Measurements on MoP (P-6m2) find a volume of 14.35 Å³/atom (diffraction).
Q: What does PBEsol give for WC-type MoP?
A: The atomic volume is 14.1 Å3/atom.

Q: What does LDA give for Ag3Sb3Bi2 in Pm (at 1.5 GPa)?
A: The atomic volume is 23.5 Å3/atom.

Q: What does rev-vdW-DF2 give for WMoTe4 in P-6m2?
A: The atomic volume is 25.4 Å3/atom.

Task: estimate the PBEsol result for Ni2AsSb in P-6m2 (at 2 GPa).
Answer: atomic volume 15.2 Å3/atom

Experimentally, GeO2 (P42/mnm) at ambient pressure has a volume of 9.26 Å³/atom (diffraction).
Task: estimate the LDA result for rutile GeO2 in P42/mnm (at 2.5 GPa).
Answer: atomic volume 9.1 Å3/atom

Task: estimate the SevenNet-l3i5 (machine-learned potential) result for Ti4NbN5 in C2/m.
Answer: atomic volume 9.9 Å3/atom

Task: estimate the MACE-MPA-0 (machine-learned potential) result for Ga₆O in R-3m, no. 166.
Answer: atomic volume 21.2 Å3/atom

Q: What does MACE-MPA-0+D3(BJ) (machine-learned potential) give for ordered InGa₀.₅Al₀.₅O₃ in Cm, no. 8?
A: The atomic volume is 11.8 Å3/atom.

Task: estimate the SevenNet-0+D3(BJ) (machine-learned potential) result for Ga₂InScO₆ in P-3m1, no. 164.
Answer: atomic volume 11.5 Å3/atom

In the lab, unstrained PbBaO3 (Imma) shows a volume of 15.44 Å³/atom (diffraction).
Task: estimate the PBEsol result for orthorhombic PbBaO₃ (+0.5% uniaxial strain along [100]).
Answer: atomic volume 15.7 Å3/atom

Q: What does r2SCAN give for Y₂La₄O₉ in C2/m, no. 12?
A: The atomic volume is 15.4 Å3/atom.

In experiments on YC2 (I4/mmm), the volume is 13.95 Å³/atom (diffraction).
Q: What does optB88-vdW give for CaC2-type YC₂?
A: The atomic volume is 13.8 Å3/atom.

Q: What does GFN1-xTB (tight binding) give for SnSi3Ge4 in Amm2 (-1.2% biaxial strain in the (001) plane)?
A: The atomic volume is 23.9 Å3/atom.

As measured, RuCaO3 (Pnma) has a volume of 11.29 Å³/atom (diffraction).
Task: estimate the PBEsol result for orthorhombic perovskite RuCaO₃.
Answer: atomic volume 11.1 Å3/atom

Task: estimate the LDA result for Hg2SSe in Cm.
Answer: atomic volume 26.4 Å3/atom

Q: What does LAK give for ordered Hg₀.₅Zn₀.₅Se in P3m1, no. 156 (at 1 GPa)?
A: The atomic volume is 26.9 Å3/atom.

Q: What does MACE-MPA-0+D3(BJ) (machine-learned potential) give for AgYOSe in I4₁md, no. 109?
A: The atomic volume is 18.8 Å3/atom.

When CuAl2 (I4/mcm) is measured, the volume is 14.96 Å³/atom (diffraction).
Task: estimate the EAM (force field) result for CuAl₂ in Immm, no. 71.
Answer: atomic volume 15.3 Å3/atom

Q: What does PBEsol give for InSc₆N₇ in R-3m, no. 166?
A: The atomic volume is 11.4 Å3/atom.

Q: What does PET-OMat-S (machine-learned potential) give for WTiSi₄ in Amm2, no. 38 (-3.6% biaxial strain in the (001) plane)?
A: The atomic volume is 13.7 Å3/atom.

In the lab, TiCdO3 (R-3) shows a volume of 11.85 Å³/atom (diffraction).
Task: estimate the r2SCAN result for ilmenite TiCdO₃.
Answer: atomic volume 11.8 Å3/atom

Task: estimate the LDA result for ScYB₂N₄ in Cm, no. 8.
Answer: atomic volume 11.5 Å3/atom

Q: What does r2SCAN give for La2NBr3 in Ibam (at 3 GPa)?
A: The atomic volume is 26.0 Å3/atom.

Q: What does PBE give for SnHfSrBaO₆ in F-43m, no. 216?
A: The atomic volume is 14.5 Å3/atom.

Q: What does GFN1-xTB (tight binding) give for ordered Hf₀.₂Ti₀.₈N in Immm, no. 71 (at 8 GPa)?
A: The atomic volume is 9.0 Å3/atom.

Task: estimate the r2SCAN result for Ga4NAs3 in P3m1.
Answer: atomic volume 19.8 Å3/atom

Q: What does MACE-MPA-0 (machine-learned potential) give for Sn3Ge5 in P3m1 (+1.5% uniaxial strain along [11-20])?
A: The atomic volume is 27.9 Å3/atom.

Task: estimate the rigid-ion Morse (force field) result for Zn₂MgO₃ in Cm, no. 8.
Answer: atomic volume 11.8 Å3/atom

Task: estimate the r2SCAN result for KAlHf2O6 in P4/mmm.
Answer: atomic volume 13.1 Å3/atom

Q: What does r2SCAN give for Sn₂Ag₃Li₃ in R3m, no. 160 (+1% uniaxial strain along [1-100])?
A: The atomic volume is 17.8 Å3/atom.

Q: What does PBEsol give for ordered AlAs₀.₅Sb₀.₅ in P-4m2, no. 115 (-2% uniaxial strain along [100])?
A: The atomic volume is 25.7 Å3/atom.

Q: What does PBE give for RuNiCu in Fmm2 (at 10 GPa)?
A: The atomic volume is 12.0 Å3/atom.